Computed values

Compound; Symmetry; System; Method; Remark; Result; experimental value
Al5RuNi; R3m; -; AM05; doubtful: it includes the strain energy of another functional's geometry; E_form -0.22 eV atom⁻¹; -
AlNb2N3; P-6m2; -; SevenNet-l3i5 (machine-learned potential); -; lowest optical phonon frequency at Γ (imaginary shown as negative) -79.97 cm⁻¹; -
rutile-type zirconium(IV) oxide; P4_2/mnm; -; TPSS; -; calculated Eg 3.73 eV; ZrO2 (phase not stated): band gap 5.7 eV (approximate)
MoWTe4; -; 2D slab; HSE06; -; calculated lowest direct band-gap energy E_dir 1.624 eV; -
SnSiGe2; I-42d; -; PBE; doubtful; electron effective mass 0.12 m_0; -
calcium nitride bromide; R-3m; +0.75% isotropic strain within the (0001) plane; rev-vdW-DF2; -; "energy difference ΔE with respect to the unstrained lattice 0.997 meV atom⁻¹; mean in-plane normal stress in the tension-positive convention 1.086 GPa"; -
Cd2SnSe2Te; P3m1; at a pressure of 3 GPa; PBEsol; -; "length of lattice vector a 4.092 Å; c-axis lattice parameter 9.927 Å; crystallographic density Dx 7.256 g/cc; mean nearest-neighbour distance 2.844 Å; minimum distance from Se to its nearest neighbors 2.797 Å; longest Se–X distance (X = first-shell neighbor) 2.913 Å"; -
IrCoSi4; R-3m; at 1.5 GPa; PBEsol; -; DOS within ~0.2 eV of EF 0.334 states/eV per atom; -
Ir5La; P6/mmm; -; PBEsol; -; E_form -0.23 eV atom⁻¹; -
VHf2N3; P-3m1; +2.4% isotropic strain within the (11-20) plane; PBEsol; -; volume per atom 10.7 Å3/atom; -
GaLuO3; Cm; -; PBE; doubtful: the cells may differ in a second way, such as a distortion that only some of them made, so their differences needn't come from the stated change; directionally averaged hole effective mass (harmonic mean) 2.872 m_0; -
layered perovskite SRO214; -; -2.4% isotropic strain within the (001) plane; PBEsol; -; DOS within ~0.2 eV of EF 0.417 states/eV per atom; -
HfSSe; -; 2D slab; PBEsol; -; conduction band minimum below the vacuum level 5.04 eV; -
cubic lead(II) titanate; Pm-3m; -; PBE; -; volume per atom 12.5 Å3/atom; PbTiO3 (P4mm): volume 12.68 Å³/atom (298 K, diffraction)
Mo2O3S3; Cmm2; -; PBE+D3(BJ); -; calculated Eg 0.00 eV; -
GaGe2SbTe5; P3m1; ε_biax = +1.5% in the (0001) plane, all other strains zero; rVV10; -; "mean nearest-neighbour distance 2.987 Å; minimum distance from Ge to its nearest neighbors 2.980 Å; longest Ge–X distance (X = first-shell neighbor) 3.128 Å"; -
PbCdLi2; Fm-3m; -; PBEsol; -; volume per atom 19.1 Å3/atom; volume 18.71 Å³/atom (diffraction)
GaCuBaP2; I-4m2; -; PBEsol; -; E_form -0.62 eV atom⁻¹; -
CdZn3O4; -; sheet; RPBE; doubtful; E_vac − E_VBM 4.97 eV; -
WTaC2; R-3m; -; r2SCAN; -; "DOS within ~0.2 eV of EF 0.366 states/eV per atom; average vF 7.622 10⁵ m/s"; -
Al6GaN7; R3m; at a pressure of 10 GPa; PBEsol; -; "length of lattice vector a 3.061 Å; c-axis lattice parameter 52.48 Å; crystallographic density Dx 3.857 g/cc; mean nearest-neighbour distance 1.868 Å; minimum distance from Al to its nearest neighbors 1.858 Å; longest Al–X distance (X = first-shell neighbor) 1.872 Å"; -
NbRuC2; P-6m2; at a pressure of 6 GPa; PBE; -; "DOS within ~0.2 eV of EF 0.819 states/eV per atom; average vF 2.663 10⁵ m/s"; -
Zn3MgO4; Pmm2; +1.5% isotropic strain within the (001) plane; BLYP+D3; -; calculated lowest direct band-gap energy E_dir 1.420 eV; Mg0.25Zn0.75O (alloy, wurtzite, P63mc): band gap 3.8 eV (film, 300 K, optical absorption)
Zn3Cd3S5Se; Pmm2; at a pressure of 12 GPa; PBEsol; -; "length of lattice vector a 3.554 Å; length of lattice vector b 5.110 Å; c-axis lattice parameter 10.81 Å; crystallographic density Dx 6.537 g/cc; mean nearest-neighbour distance 2.469 Å; minimum distance from Se to its nearest neighbors 2.555 Å"; -